Calculated properties

GGA-PBEsol gives YGaAlN3 (space group Cm, no. 8) (remark: doubtful: it includes the strain energy of another functional's geometry) a heat of formation of -1.2 eV atom⁻¹.
GGA-PBEsol predicts that hafnium germanate (space group Cmmm, no. 65) has a bulk modulus B0 of 228 GPa. Experimentally, HfGeO4 (I41/a) has a bulk modulus of 242 GPa.
LDA predicts that Ti4CN (space group P2/c, no. 13) has a heat of formation of -1.2 eV atom⁻¹.
HSE06@PBE predicts that cubic LAO (space group Pm-3m, no. 221) (-3% equibiaxial strain in (110)) has a calculated min. direct gap of 4.907 eV. Experimentally, unstrained LaAlO3 (R-3c) has a band gap of 5.6 eV (single crystal, optical measurement).